Calculations on CsCl-type VRu (+2.4% uniaxial strain along [111], other dimensions held) with WC yield a density of states within about 0.2 eV of the Fermi level of 1.745 states/eV per atom and a mean Fermi velocity of 2.883 10⁵ m/s.
With SevenNet-l3i5 (machine-learned potential), we obtain for O5 Sn4 (C2/m, no. 12) an energy of formation of -1.20 eV/atom.
Calculations on Au1 O1 S1 Y1 (Cmme, no. 67) (+2% biaxial strain in the (001) plane) with r2SCAN meta-GGA yield a volume of 18.0 Å³/atom.
With MACE-MPA-0 (machine-learned potential), we obtain for Co1 Ga2 Ni1 Zr8 (P422, no. 89) an energy of formation of -0.37 eV/atom.
Calculations on La2CrAlO6 (P4/mmm) with M05-2X (remark: not the ground state) yield a net moment of 0.30 μB/atom.
With rev-vdW-DF2, we obtain for Ga2BN2Sb (P3m1) a density of states within about 0.4 eV of the Fermi level of 0.116 states/eV per atom.
With DFT (PBEsol), we obtain for Cu3 Sb1 Te4 (I-42m, no. 121) (+2% biaxial strain in the (001) plane) a volume of 27.5 Å³/atom.
With DFT (PBEsol), we obtain for PuTl3 (Pm-3m) (+3% biaxial strain in the (111) plane) a lattice constant a of 4.751 Å, a density of 13.29 g/cm³, a mean distance to the nearest neighbour of 3.306 Å, a shortest distance from Tl to its first shell of neighbours of 3.306 Å, a longest distance from Tl to its first shell of neighbours of 3.412 Å and a strain normal to the (111) plane of -1.835 %. Experimentally, unstrained PuTl3 (disordered Mg type, P63/mmc) has a density of 12.4 g/cm³ (from X-ray cell).
With HSE06 hybrid DFT, we obtain for Cd4 Hg1 Mg1 Se4 Te2 (Pmm2, no. 25) (at 3 GPa) a volume of 29.0 Å³/atom.
With DFT (PBEsol), we obtain for Cd1 O2 S12 Sn4 Sr4 Zn1 (P-4, no. 81) an energy of formation of -1.23 eV/atom.
With r2SCAN+SOC, we obtain for Be2 Hg1 Se1 Te2 (C222, no. 21) (remark: doubtful: it includes the strain energy of another functional's geometry) an energy of formation of -0.20 eV/atom.
Calculations on K1 Li2 Na1 Rb4 Te4 (I-42m, no. 121) (on the lattice of Rb4NaAgLi2Te4) with HSE06 hybrid DFT yield a calculated smallest direct gap of 3.178 eV.
With r2SCAN meta-GGA, we obtain for HT-TiPtGe (Pnma, no. 62) a lattice constant a of 6.408 Å, a lattice constant b of 3.882 Å, a lattice constant c of 7.519 Å, a density of 11.21 g/cm³, a mean distance to the nearest neighbour of 2.517 Å and a shortest distance from Ge to its first shell of neighbours of 2.446 Å. In the lab, TiPtGe (Pnma) shows a = 6.371, b = 3.857, c = 7.537 Å (quoted from experiment, on the paper's own axes).
Calculations on Ca1 Cu2 Sn2 (P4/nmm, no. 129) with HSE06 hybrid DFT (remark: doubtful: it includes the strain energy of another functional's geometry) yield an energy relative to the C2/m structure of 35.72 meV/atom.
Calculations on La3 Ru1 Sn1 (Pm-3m, no. 221) (at 1 GPa) with HSE12s yield a volume of 31.4 Å³/atom.
Calculations on Ag3 As1 K3 Sb1 (R3m, no. 160) (at 6 GPa) with DFT-LDA yield a median energy of the optical transitions of 2.512 eV.